monoclinic Ag4Fe2SSe7Sn2 [Pm], external pressure of 4 GPa by r2SCAN => unit-cell parameter a 6.762 Å, lattice parameter b 7.967 Å, unit-cell parameter c 7.164 Å, theoretical density 5.875 g cm⁻³, average distance from each atom to its closest neighbor 2.412 Å, shortest bond length from S to its first coordination sphere 2.273 Å
orthorhombic C10H4F2O2S [Pnma] by HSE06+D3 => computed direct band gap 4.673 eV, polycrystalline shear modulus in the Voigt-Reuss-Hill approximation 5.24 GPa, Young's modulus E in the Hill approximation 13.66 GPa, ν (Hill average) 0.304
β-uranium disilicide, biaxial ε∥ = +3%, (10-10) plane by MS-B86bl => average volume per atom 18.0 A^3/atom; vs measured: unstrained USi2 (P6/mmm): volume = 20.08 Å³/atom (diffraction)
tetragonal Ir6MnTa [P4/mmm], parallel magnetic moments by WC => largest single-site spin moment (m_max) 2.887 Bohr magnetons
trigonal Ga2MgSrZn2 [P-3m1] by LDA => DOS within ~0.2 eV of EF 0.394 states/eV per atom
Ge5Si7C4 [Pm], -1% uniaxial strain along [001] by PBEsol => average volume per atom 15.4 A^3/atom
monoclinic Cd2PSb3Sn2 [C2] by HISS => computed Eg 0.62 eV
alpha-niobium(IV) oxide [I41/a] by r2SCAN => lowest ω_opt(Γ) (< 0 if imaginary) 72.15 1/cm
rhombohedral AgAl2Co2Cu3 [R3m] by LDA (remark: doubtful: it includes the strain energy of another functional's geometry) => enthalpy of formation -0.07 eV/atom
tetragonal AsKMn [P4/nmm], external pressure of 4.5 GPa by PET-OMat-S (machine-learned potential) (remark: doubtful: it relaxed to a cell whose proportions differ from the given one's by over 8%) => average volume per atom 20.6 A^3/atom
tetragonal Pb4Se3SnTe2 [I4mm], biaxial ε∥ = +2%, (001) plane by GFN1-xTB (tight binding) => average volume per atom 28.0 A^3/atom
triclinic C16Cl8N2 [P-1] by r²SCAN+D3(BJ) => theoretical density 2.031 g cm⁻³, average distance from each atom to its closest neighbor 1.455 Å, unit-cell parameter a 3.749 Å, lattice parameter b 10.03 Å, unit-cell parameter c 11.50 Å, first-shell ⟨d⟩ at the Cl site 1.705 Å
trigonal Ca2Hg6S5Se3 [P3m1] by HSE06 => computed Eg 0.43 eV
Mo4AlRuN2 [P-6m2], -1% uniaxial strain along [11-20] by PBEsol => average volume per atom 12.4 A^3/atom
hexagonal Au2Pb3 [P63/mmc] by PET-OMat-S (machine-learned potential) (remark: without LO-TO splitting) => ω_max(Γ) 105 1/cm
tetragonal xenon(IV) fluoride [I4/m], external pressure of 8 GPa by PET-OMAD-S+D3(BJ) (machine-learned potential) => lowest ω_opt(Γ) (< 0 if imaginary) 200.3 1/cm
tetragonal Ni2Sb2Zr [I4/mmm] by HSE06 => DOS within ~0.2 eV of EF 0.359 states/eV per atom
TaNb3O8F4 [Pmm2] by PBEsol => computed direct band gap 1.978 eV
CrWB4 [P6/mmm] by HSEsol => computed Eg 0.00 eV
LuMg2La [Fm-3m] by LDA => DOS within ~0.2 eV of EF 1.044 states/eV per atom, mean magnitude of the group velocity on the Fermi surface 3.177 10⁵ m/s
orthorhombic GeHfRu [Pnma], biaxial ε∥ = -0.5%, (100) plane by HSE06 => DOS within ~0.4 eV of EF 0.190 states/eV per atom
pyrite-type N2Si, biaxial ε∥ = -2.4%, (001) plane by HSE06 => average electron effective mass 0.65 m₀
trigonal Pt3Se7TeZr [P3m1], external pressure of 2 GPa by r²SCAN+D3(BJ) => unit-cell parameter a 3.767 Å, unit-cell parameter c 21.06 Å, theoretical density 8.707 g cm⁻³, average distance from each atom to its closest neighbor 2.570 Å, shortest bond length from Se to its first coordination sphere 2.511 Å, longest Se–neighbour distance in the first coordination sphere 2.686 Å
tetragonal Al8Ga4La2NiPt [I4/mmm] by PBEsol+DMFT => max. long-lived d moment (PM state) 0.012 Bohr magnetons, highest instantaneous on-site magnetic moment of the d electrons 0.941 Bohr magnetons, quasi-particle mass in units of the bare band mass 1.006
monoclinic CrFe2S4 [Cm] by vdW-DF-C09 (remark: doubtful: the result may owe much to the strain of another method's geometry) => spin polarization ratio near the Fermi energy -50.27 %, largest single-site spin moment (m_max) 2.653 Bohr magnetons
tetragonal CoLaSn [P4/nmm] by r2SCAN (remark: doubtful) => average volume per atom 24.9 A^3/atom
tetragonal CLaMo2Si2 [P4/mmm] by PBEsol => computed Eg 0.00 eV
monoclinic C5FeO5 [C2/c], external pressure of 4.5 GPa by rVV10 => lowest ω_opt(Γ) (< 0 if imaginary) 40.20 1/cm
monoclinic BiF5Ni [C2/c], collinear uudd ordering by LDA+U => magnetic moment per atom 0.00 Bohr magnetons per atom
Mg2V2O7 [P-1], -0.5% uniaxial strain along [010] by HSE06 => unit-cell parameter a 4.924 Å, lattice parameter b 5.400 Å, unit-cell parameter c 10.66 Å, theoretical density 3.271 g cm⁻³, average distance from each atom to its closest neighbor 1.744 Å, shortest bond length from V to its first coordination sphere 1.615 Å; vs measured: Mg2V2O7 (triclinic, P-1): a = 4.93, b = 5.42, c = 10.679 Å (powder XRD, on the paper's own axes); unstrained Mg2V2O7 (triclinic, P-1): density = 3.1 g/cm³
C6H4F8N2O6 [P-1] by LDA => computed Eg 4.30 eV
monoclinic In4LiMgSr6 [C2/m], -1.5% [100] uniaxial strain by r2SCAN => longest In–neighbour distance in the first coordination sphere 3.578 Å